CsCaN3Cl2 in P2/m, monoclinic / r2SCAN+rVV10 / atomic volume: 26 Å³ per atom
BeRu3 in Cmcm, orthorhombic / r2SCAN / atomic volume: 12 Å³ per atom
Li2RuSi in P4/nmm / PBEsol / atomic volume: 13 Å³ per atom
YOS in P-3m1, trigonal / r2SCAN+rVV10 / atomic volume: 18 Å³ per atom
HgCsCl in P4/nmm, tetragonal / HSE06 / atomic volume: 43 Å³ per atom
Cu3K3Sb2 in I-43m, cubic / r2SCAN+rVV10 / atomic volume: 28 Å³ per atom
Zn2Pt2Ba in I4/mmm, tetragonal / PBEsol / atomic volume: 20 Å³ per atom
Th6SiP7 in R3, rhombohedral / r2SCAN / atomic volume: 23 Å³ per atom
Sr3GeSe3S in R3m, rhombohedral / r2SCAN+rVV10 / atomic volume: 29 Å³ per atom
antimony(III) bromide (SbBr3) in R3, rhombohedral / r2SCAN+D3 / atomic volume: 36 Å³ per atom [expt.: SbBr3 (P212121): volume = 34.39 Å³/atom (diffraction)]
BiSbSe2S in P3m1 / r2SCAN+rVV10 / atomic volume: 28 Å³ per atom
Ta2Se3S3 in P21/m, monoclinic / vdW-DF3-opt2 / atomic volume: 20 Å³ per atom
WLiRbO4 in P63, hexagonal / r2SCAN / atomic volume: 18 Å³ per atom
InRh3Sc2 in P4/mmm, tetragonal / r2SCAN / atomic volume: 16 Å³ per atom
RbAgI4O12 in C2, monoclinic / r2SCAN / atomic volume: 17 Å³ per atom
Be17Ti2 in R-3m, rhombohedral / r2SCAN / atomic volume: 9 Å³ per atom